Calculated properties

* hexagonal Y6NiSiGe (space group P-6, #174): DFT (PBEsol) theoretical band-gap energy 0.00 eV
* (10-11) hexagonal Au3Ag2Sn3 surface (space group P63/mcm, #193), 11.2 Å film: HISS N(E) within ~0.2 eV of E_F 0.257 states/eV per atom
* scheelite-type ScVO4 (space group I41/a), (001) surface, 10.5 Å film: DFT-LDA (remark: doubtful: it includes the strain energy of another functional's geometry) surface energy σ 0.91 J m-2
* monoclinic Ta2Mo2C3 (space group C2/m, #12): r2SCAN+D3(BJ) N(E) within ~0.2 eV of E_F 0.375 states/eV per atom
* OsSi2 (space group Cmce), Ir substituting for Os (site 1 of 2), 1 in 16: r2SCAN meta-GGA theoretical widest gap in the density of states around E_F 1.039 eV, theoretical ε(lowest unoccupied) − ε(highest occupied) 0.000 eV [measured: undoped OsSi2 (Cmce): band gap = 1.4 eV (thermal activation of high-temperature resistivity)]
* monoclinic CdHgZn2Se4 (space group Pm, #6): PET-MAD-S 1.6 (machine-learned potential) transverse sound velocity v_t of the polycrystalline aggregate 1.845 km s⁻¹, θ_D from the mean sound velocity 208.4 K
* geikielite (magnesium titanate) (space group R-3, #148), Cr(Mg), 1 in 14: BEEF-vdW (remark: doubtful: it includes the strain energy of another functional's geometry) substitution energy E_sub 3.01 eV
* orthorhombic silver copper sulfide (space group Cmcm, #63), P(S), 1 in 8: DFT (PBEsol) substitution energy E_sub 0.53 eV